Computed values

1. AgSc2BiSe2 [I-4m2]: GGA-PBEsol calculated E_gap 1.08 eV
2. Zn3PbTe4 [P-43m, #215]: WC calculated E_gap 0.00 eV
3. cubic perovskite SrNbO3 [Pm-3m]: PBEsol+DMFT calculated E_gap 0.00 eV
4. Bi3Al3Cd2ZnSe3 [Cm, #8]: r2SCAN+D3(BJ)-ATM (remark: doubtful: the gap is so narrow that the bands may be crossed or inverted) calculated E_gap 0.06 eV
5. 2H-GaS, [11-20] axis strained by +3%, remaining dimensions unchanged: DD-PBE0 calculated E_gap 2.41 eV [expt.: unstrained GaS (beta, hexagonal layered, P63/mmc): band gap = 2.62 eV (single crystal, 10 K, optical transmission)]
6. Ga3InS2Se4 [P1, #1]: LDA calculated E_gap 0.90 eV
7. α-V2O5 [Pmmn, #59], (001) biaxial strain, ε = +1%: LDA calculated E_gap 1.63 eV [expt.: unstrained V2O5 (Pmmn): band gap = 2.1 eV]
8. Ni3Pd [I4/mmm]: vdW-DF-C09 calculated E_gap 0.00 eV